Simulation summary

trigonal In3As2Sb (P3m1, no. 156), neutral In-on-As antisite defect (site 1 of 2), vs. pure elements, 24 atoms/cell / PET-OMat-S (machine-learned potential) / formation energy: 1.58 eV
tetragonal AlNi2Hf2 (P4/mbm, no. 127), (100)-oriented surface, thickness t = 3.5 Å / LDA / average DOS within approximately ±0.2 eV of the Fermi level: 0.988 states/eV per atom
epsilon-molybdic anhydride, nanosheet, 1-layer / rev-vdW-DF2 / calculated direct band gap: 2.545 eV; vs experimental value: MoO3 (orthorhombic alpha-MoO3, Pnma): smallest direct gap 3.2 eV (nanostructure, diffuse reflectance spectroscopy)
triclinic ordered Sn0.25Ge0.375Si0.375 (P1, no. 1), P atom occupying a Ge lattice site (site 2 of 6), 1 out of 12 / PBEsol / energy of substitution: 0.30 eV